First-principles data

double perovskite Ba2ScTaO6 by PBE0 → calculated VBM–CBM gap 5.45 eV [experiment: band gap 4.66 eV (powder, diffuse reflectance)]
rhombohedral CaLaAlGeTe2 in R-3m, no. 166 by r2SCAN+rVV10 → formation energy from the elements -1.19 eV/atom
(310)-oriented monoclinic Pt7Sn3 surface in C2/m, no. 12 by r2SCAN meta-GGA (remark: perhaps lowered by a distortion) → surface energy γ 1.18 J m-2
(103)-oriented orthorhombic LiSr4BiTe3 surface in Pmmn, no. 59 by r2SCAN meta-GGA → surface energy γ 0.50 J m-2
rhombohedral Fe6Rh7Ga in R-3, no. 148 by r2SCAN meta-GGA → formation energy from the elements -0.32 eV/atom
monoclinic Rb4GeO4 in C2/c, no. 15 by HSE06 hybrid DFT → calculated VBM–CBM gap 4.06 eV
trigonal CsLi2NdAs2 in P-3m1, no. 164 by vdW-DF-cx → average volume per atom 25.8 A^3/atom
AgCuGa2O4 in P-6m2 by HSE06 hybrid DFT → calculated direct gap E_g^dir 3.08 eV, calculated band gap in the presence of spin-orbit coupling 1.69 eV, density 6.76 g cm⁻³, energy relative to the most stable decomposition products 43 meV per atom
Ti4GaGe in P-6 by r2SCAN meta-GGA → largest atomic magnetic moment 0.60 Bohr magnetons, saturation magnetization 0.00 T, magnitude of the spin polarization at the Fermi level 0.00 %, energy advantage of parallel spin alignment over the best alternative arrangement -11 meV per magnetic atom
trigonal Cd2ZnTeSe2 in P3m1, no. 156 by r2SCAN meta-GGA → formation energy from the elements -0.66 eV/atom
ZrOs in Pm-3m by r2SCAN meta-GGA → magnetic moment 0.00 μB/atom
CeNi3 in P63/mmc, (0001) surface, no spin by r2SCAN+rVV10 → surface energy γ 1.62 J m-2
GdIn12Al3F24 in Fmmm by HSEsol → density 4.54 g cm⁻³, energy relative to the most stable decomposition products 162 meV per atom
tetragonal CaCoGe in P4/nmm, no. 129, non-spin-polarized by r2SCAN meta-GGA → density 5.09 g cm⁻³, atomization energy per atom 3.96 eV/atom, total DOS at the Fermi energy 0.613 per eV per atom
orthorhombic Y4RhSe3 in Cmmm, no. 65 by r2SCAN meta-GGA → calculated VBM–CBM gap 0.00 eV
tetragonal CaY14HfON15 in P4/mmm, no. 123 by r2SCAN+rVV10 → modulus of elasticity in shear 129 GPa, elastic modulus 310 GPa
cubic LiHfPtAl in F-43m, no. 216 by r2SCAN meta-GGA → average volume per atom 15.6 A^3/atom
monoclinic Ti24Nb25Ge23 in Pm, no. 6 by r2SCAN meta-GGA → average volume per atom 16.9 A^3/atom
rhombohedral Ca2SnAsS6O24 in R3, no. 146 by r2SCANh → average volume per atom 14.2 A^3/atom
Ta3Au2C2 in R-3m by r2SCAN meta-GGA → average volume per atom 14.3 A^3/atom
BaZr4Tc3As in P4/nmm by r2SCAN meta-GGA → density 6.72 g cm⁻³, energy relative to the most stable decomposition products 36 meV per atom, atomization energy per atom 5.76 eV/atom, total DOS at the Fermi energy 0.51 per eV per atom
trigonal TlRuTeO6 in P-31c, no. 163 by r2SCAN meta-GGA → formation energy from the elements -1.03 eV/atom
cubic Y2Mn2O7 in Fd-3m, no. 227 by HSE06 hybrid DFT → calculated direct gap E_g^dir 2.71 eV
(211)-oriented tetragonal LuNi4As2 surface in P4_2/mnm, no. 136, non-spin-polarized by r2SCAN meta-GGA → surface energy γ 1.46 J m-2